DFT results

intermetallic Y2RuCo3 (R-3m) was studied in HISS (remark: without LO-TO splitting), where its highest zone-center phonon frequency equals 272 cm-1.

Within DFT (PBEsol), the barium silver titanium fluoride BaAg2TiF8 (P2/m) (at 2 GPa) (remark: without LO-TO splitting) is found to have a highest zone-center phonon frequency of 581 cm-1.

the tungsten hafnium sulfide WHf3S8 (P-6m2) was studied in optB88-vdW (remark: without LO-TO splitting), where its highest zone-center phonon frequency equals 398 cm-1.

Within PET-MAD-S 1.6 (machine-learned potential), Ag3VS2Te2 (Cmm2) (remark: without LO-TO splitting) is found to have a highest zone-center phonon frequency of 418 cm-1.

Within PET-MAD-S 1.6+D3(BJ) (machine-learned potential), Ga3BSb4 (P-4m2) (remark: without LO-TO splitting) is found to have a highest zone-center phonon frequency of 506 cm-1.

Within r2SCAN meta-GGA, Sn2Ge2S3Se (Cm) (remark: doubtful: it relaxed to a cell whose proportions differ from the given one's by over 8%; without LO-TO splitting) is found to have a highest zone-center phonon frequency of 251 cm-1.

GaAl3N3As (Cm) (at 8 GPa) was studied in r2SCAN meta-GGA (remark: without LO-TO splitting), where its highest zone-center phonon frequency equals 684 cm-1.

ordered CuIn0.5Ga0.5Se2 (I-4) (+2% uniaxial strain along [110]) was studied in r2SCAN meta-GGA (remark: without LO-TO splitting), where its highest zone-center phonon frequency equals 232 cm-1.

Within HISS, intermetallic Ta5Cu (Cmmm) (remark: without LO-TO splitting) is found to have a highest zone-center phonon frequency of 199 cm-1.

intermetallic HfPt2 (I4/mmm) was studied in DFT (PBEsol) (remark: without LO-TO splitting), where its highest zone-center phonon frequency equals 153 cm-1.

Within r2SCAN meta-GGA, HfNb2O7 (Pa-3) (at 4 GPa) (remark: without LO-TO splitting) is found to have a highest zone-center phonon frequency of 1010 cm-1.

Within r2SCAN meta-GGA, Cu2CdGeS2Se2 (C2) (remark: without LO-TO splitting) is found to have a highest zone-center phonon frequency of 354 cm-1.

ordered Sn0.5Ge0.5 (P-3m1) (at 1 GPa) was studied in HSE06 hybrid DFT (remark: without LO-TO splitting), where its highest zone-center phonon frequency equals 249 cm-1.

the barium bismuth indium sulfide Ba2BiInS5 (Cmc21) was studied in r2SCAN meta-GGA (remark: without LO-TO splitting), where its highest zone-center phonon frequency equals 342 cm-1.

In experiments on unstrained BP (zinc blende, F-43m), the highest zone-centre phonon is 794 cm⁻¹ (300 K, Raman scattering). Within DFT (PBEsol), wurtzite BP (P63mc) (+3% uniaxial strain along [11-20]) (remark: without LO-TO splitting) is found to have a highest zone-center phonon frequency of 796 cm-1.

ordered Cs0.5Na0.5MgSb0.25As0.75 (I4mm) (-1.2% biaxial strain in the (001) plane) was studied in DFT (PBEsol) (remark: without LO-TO splitting), where its highest zone-center phonon frequency equals 336 cm-1.